Calculated properties

CaGe4O9 (C2) | DFT-r2SCAN | formation energy from the elements: -2.04 eV per atom
monoclinic In5As3S3 (Cm) | DFT-r2SCAN | ρ: 4.81 g/cm^3 | energy above the lowest-energy combination of other phases: 29 meV/atom | cohesive energy per atom: 3.21 eV per atom
cubic perovskite lanthanum aluminate(211) surface | DFT-r2SCAN | surface energy per unit area: 1.63 J/m2
InAlP2 (P-4m2), (001) surface | DFT-r2SCAN | surface energy per unit area: 1.13 J/m2
rutile lead dioxide | DFT-r2SCAN | V/N: 14.1 A^3/atom; vs lab value: volume 13.88 Å³/atom (diffraction)
α-Cu3V2O8 (P-1) | r²SCAN+U, from the elastic constants | polycrystalline P-wave velocity VP: 5.25 km/s | polycrystalline shear wave velocity vs: 2.77 km/s | Debye characteristic temperature from elastic data: 387 K
MgSc2O4 (Fdd2), temperature: 300, mass of: Mg, mass: 50.9 | Boltzmann equation in PET-MAD, on a structure that the potential relaxed and DFT didn't, with Mg's mass set to 50.9 | mean phonon thermal conductivity at 300 K from ML-potential Boltzmann transport with mass substitution on one element: 6.56 W/(m K) | maximum directional κ_lat at T = 300 K from the phonon BTE with an ML potential and an artificial mass for one element: 8.83 W/(m K) | lowest directional κL at 300 K from the phonon Boltzmann transport equation using a machine-learning interatomic potential, with one element's mass modified: 4.54 W/(m K) | κ_lat anisotropy (max/min) at 300 K from the phonon BTE using an ML potential, with mass substitution on one element: 1.95 | MLIP-BTE mean phonon thermal conductivity κph at 300 K with no isotopic disorder and the atomic mass of one element replaced: 6.61 W/(m K) | MLIP-BTE average phonon linewidth normalized by frequency at 300 K with mass substitution on one element: 1.95 %
CoNi2B (Pnma) | DFT-r2SCAN | magnetization M: 0.48 μ_B/atom
triclinic MnTaO4 (P-1) | r²SCAN+U | thermal-conductivity-weighted median phonon mean free path Λ50 at 300 K (Boltzmann transport, r2SCAN with Hubbard U): 47.6 nm | relative weight of four-phonon processes in the scattering of heat-conducting phonons at 300 K (r2SCAN+U Boltzmann transport): 4.2 % | fraction of bulk lattice thermal conductivity retained at a grain size of 50 nm (300 K, r2SCAN+U): 54 %
chalcopyrite cadmium silicon phosphide | DFT-HSE06 | total (electronic + ionic) dielectric constant: 11.4
tetragonal MgZnTe2 (P-4m2) | HSEsol | calculated energy gap: 2.47 eV
tetragonal Fe5GeB2(001) surface (I4/mcm) | DFT-r2SCAN | surface energy per unit area: 1.79 J/m2
hexagonal SrCo2In9(10-10) surface (P6/mmm), without spin polarization | DFT-r2SCAN | surface energy per unit area: 0.76 J/m2
triclinic iron tungstate (P-1) | r²SCAN+U | highest magnetic moment on any atom: 3.42 Bohr magnetons | μ_0M_s: 0.00 T | lowest energy among non-FM spin configurations, referenced to FM: -6 meV per magnetic atom; vs lab value: FeWO4 (P2/c): ordered moment 4.75 μB (for Fe, 30 K, neutron powder diffraction)
μ-phase Ta7Ni6 | DFT-r2SCAN | magnetization M: 0.00 μ_B/atom
monoclinic Sb2SeS2 (Cm), without spin polarization | HSE06+D3 | calculated energy gap: 0.90 eV; vs lab value: Sb2SeS2 (alloy, Pnma): band gap 1.42 eV (film, optical transmission)